crystal & symmetry & system & theory & remark & result & lab value \\
\hline
KTiPBr & R3m & (11-20) facet, t_film = 3.8 Å & DFT (PBEsol) & - & EA 2.84 eV & - \\
HfCo2 & Fd-3m & Zn substituting for Co, 1 in 16 & DFT (PBEsol) & doubtful & substitution energy 0.30 eV & - \\
Nb6AlSb & Pm-3 & - & DFT (PBEsol) & doubtful & electronic density of states near the Fermi level (within about 0.4 eV) 1.046 states/eV per atom & - \\
MgHg2ZnS4 & Pmm2 & - & HSE06 hybrid DFT & - & computed widest DOS gap near the Fermi level EF 1.660 eV; computed electronic gap between occupied and empty levels 1.660 eV & - \\
W6Cr7 & R-3m & - & DFT (PBE) & - & cell length a 4.821 angstrom; c lattice constant 26.64 angstrom; calculated density 13.63 g/cc; average nearest-neighbor distance 2.530 angstrom; minimum atomic pair distance r_min 2.393 angstrom & - \\
CdPb3O4 & P4mm & 2D slab, 1 layer thick & PBE0@PBE & - & computed minimum direct energy gap 3.446 eV & - \\
Nb2WMoS8 & Cm & 2D slab, N = 2 layers & vdW-DF2 & - & E_vac − EF 6.26 eV & - \\
ordered Ga0.5Al0.5N & Cm & neutral missing Ga atom (VGa) (site 2 of 3), 24-site supercell & DFT (PBEsol) & - & maximum local spin moment 0.439 μB & - \\
SnGeSb4Se8 & C2/m & - & rVV10 & - & computed band-gap energy 0.00 eV & - \\
S-phase MgCuAl2 & - & neutral missing Al atom (VAl), 32-atom cell, μi = μi(pure element) & PET-OMat-S (machine-learned potential) & - & formation enthalpy 1.38 eV & - \\
ordered In0.5Al0.5N & P3m1 & (11-20) facet, t_film = 6.6 Å & DFT (PBE) & - & EA 4.37 eV & - \\
ordered Hf0.25Ti0.75N & R-3m & O substituting for N (ON) (next to 3 Hf and 3 Ti), 1 in every 16 substituted & DFT (PBEsol) & - & substitution energy -1.34 eV & - \\
HfSiC2 & Cm & - & DFT (PBEsol) & - & ΔEf -0.07 eV/atom & - \\
HgPb2Sn & Cm & (010) facet, t_film = 3.4 Å & r2SCAN meta-GGA & doubtful & electronic DOS g(EF) 0.379 states/eV per atom & - \\
Zr2Mo2S7Br & Cm & far pair & revPBE & doubtful: it includes the strain energy of another functional's geometry & pairwise interaction energy ΔE_int (positive = repulsive) 1.160 eV & - \\
CrB-type nickel monoboride & - & (001) facet, t_film = 7.4 Å & DFT (PBEsol) & - & surface formation energy 2.84 J/m^2 & - \\
HfPtSi & Pnma & - & DFT (PBEsol) & - & mean atomic volume 15.7 A^3/atom & volume = 15.91 Å³/atom (diffraction) \\
IrRhPt6 & P-6m2 & - & DFT (PBEsol) & - & electronic density of states near the Fermi level (within about 0.4 eV) 1.625 states/eV per atom & - \\
tetragonal silver thiogallate & - & (110) facet, t_film = 8.2 Å & HSE06+D3(BJ)-ATM & - & computed band-gap energy 2.72 eV & bulk AgGaS2 (chalcopyrite, I-42d): band gap = 2.75 eV \\
ordered Mg0.25Zn0.75O & Pm-3m & neutral antisite Mg on the Zn sublattice (MgZn), 32-site supercell & DFT (PBE) & - & avg. 1NN radial relaxation around the defect (+ outward, − inward) -0.024 angstrom; largest displacement magnitude among host-lattice atoms 0.026 angstrom & - \\
Hg3ZnSe2Te2 & Cm & (010) facet, t_film = 10.9 Å & DFT (PBEsol) & - & average nearest-neighbor distance 2.573 angstrom; z_max − z_min of the slab's atomic positions 9.433 angstrom; minimum atomic pair distance r_min 2.388 angstrom & - \\
IrCoCu2Al4 & Cmm2 & Fe substituting for Cu, 1 in 8 & DFT (PBEsol) & - & electronic density of states near the Fermi level (within about 0.4 eV) 0.244 states/eV per atom; DOS spin polarization near EF -52.60 %; total magnetic moment per cell 2.185 μB; maximum local spin moment 1.738 μB & - \\
LaCu2Ni3 & P6/mmm & - & optB86b-vdW & - & ΔEf -0.27 eV/atom & formation enthalpy = -128.3 kJ/mol (298 K) \\
CuAl3 & C2/m & (010) facet, t_film = 8.3 Å & DFT (PBEsol) & - & surface formation energy 1.11 J/m^2 & - \\
CsKTl2F6 & F-43m & - & HSE06@PBE & - & computed band-gap energy 3.01 eV & - \\
GaB2As3 & P3m1 & - & r2SCAN meta-GGA & - & cell length a 3.587 angstrom; c lattice constant 17.84 angstrom & - \\
molybdenum disulphide (MoS2) & - & neutral antisite Mo on the S sublattice (MoS) in a sheet, 36-site supercell & DFT (PBE) & doubtful & EA 4.49 eV & - \\
Si3C & Pmn21 & (100) facet, t_film = 10.0 Å & r2SCAN meta-GGA & - & E_vac − E_VBM 4.99 eV & - \\
HgMgZn2S2Se2 & Ima2 & - & DFT (PBEsol) & - & average distance from Mg to its 4 nearest neighbors 2.498 angstrom & - \\
Ba3CaRu2O9 & P-3m1 & - & DFT (PBE) & doubtful & electronic density of states near the Fermi level (within about 0.4 eV) 0.559 states/eV per atom & - \\
GaAlNP & Cm & (010) facet, t_film = 3.5 Å & HSE06@PBE & - & EA 2.80 eV & - \\
CuPt-ordered Ga0.5Al0.5As & - & (11-20) facet, t_film = 16.0 Å & DFT (PBE) & - & computed band-gap energy 0.98 eV & - \\